DFT results

According to DFT (LDA), CoPt in Pm-3m has a formation energy of 0.14 eV/atom. In the lab, CoPt (P4/mmm) shows a formation enthalpy of -25 kJ/mol (thermochemical compilation).
At the DFT (LDA) level, MgSnO2 in Pmm2 (Pmm2 order with 75% unlike pairs) shows a volume per atom of 16.0 Å3/atom.
At the PBE+D3(BJ) level, BeZnSeTe in Pmm2 shows a wavenumber of the lowest-lying optical phonon at the Brillouin zone centre (negative if imaginary) of 44.14 cm^-1.
At the SevenNet-0 (machine-learned potential) level, Cd₃Mg₃S₅Se in Pmm2 shows a K0 of 69 GPa.
At the DFT-r2SCAN level, CsPbICl₂ in P4/mmm shows a calculated band-gap energy of 1.90 eV.
At the DFT-PBE level, Tl in Im-3m shows a K0 of 27 GPa. In the lab, Tl (P63/mmc) shows a bulk modulus of 35.9 GPa (298 K, isothermal).
According to r2SCAN+rVV10, MoO3-II in P21/m has a Hill shear modulus of 49.41 GPa, an E_Hill of 116.9 GPa, an energy relative to the Pnma phase of 0.03 meV/atom and a VRH Poisson's ratio of 0.183.
At the EAM (force field) level, PtAu in Imma shows a volume per atom of 17.1 Å3/atom.
According to MACE-MPA-0 (machine-learned potential), V₂MnSi in Fm-3m has a K0 of 177 GPa.
According to BKS (force field), high quartz (SiO₂) ((10-10)-plane biaxial strain: +1%) has a volume per atom of 13.9 Å3/atom. When unstrained SiO2 (P6222) is measured, the volume is 13.23 Å³/atom (diffraction).
At the PBE+D4 level, AlB₇N₆P₂ in Cm (pressurized to 1.5 GPa) shows a harmonic average of the effective mass of holes over crystal directions of 0.423 m0.
According to vdW-DF-cx, Rb₂WHgF₆ in Fm-3m has a calculated band-gap energy of 0.00 eV.
At the revPBE level, HfGeO4 in Cmmm shows a calculated band-gap energy of 1.22 eV.
According to DFT-PBE, MoReS₄ in P-6m2 (remark: doubtful: it includes the strain energy of another functional's geometry) has a formation energy of -0.59 eV/atom.
According to PET-OMat-S (machine-learned potential), YScN₂ in Imma has a volume per atom of 13.2 Å3/atom.
According to DFT-r2SCAN, ordered In₀.₅Al₀.₅P₀.₅As₀.₅ in Pm (uniaxial strain ∥ [010]: -1.5%) has a lattice parameter a of 7.121 Å, a lattice parameter b of 4.024 Å, a unit cell dimension c of 10.05 Å, a mass density of 4.285 g/cm^3, an average nearest-neighbour interatomic distance of 2.456 Å and a shortest P–neighbor distance in the first coordination shell of 2.375 Å.
At the GW (G0W0 from PBE) level, rock-salt MgSe ((111)-plane biaxial strain: +2.4%) shows a calculated Eg^dir of 3.408 eV. Measurements on unstrained MgSe (zinc blende, F-43m) find a band gap of 4.05 eV (300 K).
At the DFT-PBEsol level, ordered Ge₀.₂₅Si₀.₇₅ in R3m (under biaxial strain of +2.4% in the (0001) plane, other dimensions fixed) shows a calculated Eg^dir of 0.613 eV.
At the PET-OMAD-S (machine-learned potential) level, ordered Hg₀.₃₇₅Zn₀.₆₂₅S in Pm shows a wavenumber of the lowest-lying optical phonon at the Brillouin zone centre (negative if imaginary) of 19.87 cm^-1.
At the DFT-PBEsol level, Pb₄C₃Ge in P-4m2 ((001)-plane biaxial strain: +1%) (remark: doubtful) shows an energy relative to the unstrained structure of 1.218 meV/atom.
At the DFT-PBE level, a free-standing 2D crystal of Bi₂S₃ (constrained to the Bi₂Se₃ lattice) shows a calculated Eg^dir of 1.329 eV.
At the DFT-PBE level, Be₂NiAgAl₂ in Pm (pressurized to 12 GPa) shows a volume per atom of 12.1 Å3/atom.
At the DFT (LDA) level, Ga3Pb2S2 in R-3m shows a formation energy of -0.06 eV/atom.
According to DFT-PBEsol, ferroelectric NaNO₂ (uniaxial strain ∥ [001]: +0.8%) has a volume per atom of 13.3 Å3/atom. In the lab, unstrained NaNO2 (Imm2) shows a volume of 13.83 Å³/atom (diffraction).
At the DFT-PBEsol level, TaC in F-43m (+4.5% shear strain between [001] and [110]) (remark: without LO-TO splitting) shows an ω_max(Γ) of 640 cm^-1.
According to DFT-PBEsol, TiN has a volume per atom of 9.3 Å3/atom. In the lab, TiN (Fm-3m) shows a volume of 9.51 Å³/atom (diffraction).
According to rev-vdW-DF2, theta-Ni2Si in P63/mmc has a DOS near EF (about ±0.2 eV) of 0.573 states/eV per atom.
At the PET-OMAD-S (machine-learned potential) level, a sheet of InS (+1.5% uniaxial strain in its plane, at right angles to a shortest lattice vector) shows a wavenumber of the lowest-lying optical phonon at the Brillouin zone centre (negative if imaginary) of 39.08 cm^-1.
According to PBE+D3(BJ), CsMgF3 in Pm-3m (-1.5% uniaxial strain along [111]) has a harmonic average of the effective mass of holes over crystal directions of 1.292 m0, an energy relative to the unstrained structure of 1.540 meV/atom and a tension-positive uniaxial stress of -1.886 GPa.
At the DFT-r2SCAN level, Li3Fe3NiO8 in R-3m shows a calculated band-gap energy of 0.37 eV.
At the GLLB-SC level, ScGaO3 in R32 (at 8 GPa) shows an electron effective mass of 0.47 m0.
According to DFT (LDA), BN in Fmm2 ((010)-plane biaxial strain: -2.4%) has a calculated band-gap energy of 3.44 eV. Experimentally, unstrained BN (hexagonal, P63/mmc) has a band gap of 6.5 eV (approximate value).